First-principles data

Within HSE06, Al3NPAs (Imm2) is found to have a calculated bandgap energy of 1.2 eV.
Ga₄AlSb₂As₃ (R3m, no. 160) was studied in HSE06 (remark: doubtful: the gap is so narrow that the bands may be inverted), where its hole effective mass (harmonic mean over directions) equals 0.094 m0.
B11 TiCu (+2.4% biaxial strain in the (100) plane) was studied in r2SCAN+D3(BJ)-ATM, where its average volume per atom equals 14 A^3/atom. Experiment gives unstrained TiCu (P4/nmm) a volume of 14.22 Å³/atom (diffraction).
Within LDA, Ga₄NP₂Sb (Pmm2, no. 25) is found to have an enthalpy of formation of -0.2 eV/atom.